Simulation summary

crystal, space group, system, measured, functional, remark, result
intermetallic Y₃Au₂, P4/mbm, -, "volume 25.38 Å³/atom (293 K, diffraction)", r2SCAN, -, mean atomic volume 25.3 Å^3/atom
intermetallic Sc₅Pd₃, P6₃/mcm, -, -, PBEsol, -, ΔE_f -0.69 eV per atom
thorium nickel boride (ThNi₄B), P6/mmm, -, -, r2SCAN, -, G 79 GPa; elastic modulus (E) 207 GPa
Zr4N5, C2/m, interstitial Zn, -, r2SCAN, with one Zr atom pushed out of its site, single-Zn insertion potential -0.61 V; ΔV_rel(Zn_i) -0.6 Å3
Ni₁₄Pt₂Si₁₆Cl, P1, without spin polarization, -, r2SCAN, -, calculated density 6.58 g/cc; E_coh per atom 4.96 eV per atom; electronic density of states at the Fermi level N(E_F) 0.293 per eV per atom
barium erbium silver selenide (BaErAgSe₃), Cmcm, H interstitial defect, -, "the study of a defect (r2SCAN+rVV10, against HSE06's band edges)", -, "ΔE_form(H_i, q = +1) at the VBM 0.89 eV; energy of formation of the defect with the Fermi energy at the gap centre, in the growth limit that favours it 1.91 eV"
Mn7SiO12, I41/acd, -, density 4.76 g/cm³ (braunite), r2SCAN+U, -, calculated density 4.77 g/cc; decomposition energy ΔE_d (compound minus competing phases) -27 meV atom⁻¹
scandium indium sulfide (Sc₃InS₆), R3, -, -, "the study of doping limits (r2SCAN, against HSE06's band edges)", -, n-type doping limit (E_CBM − E_F) 0.102 eV; E_pin(p-type) − E_VBM 0.70 eV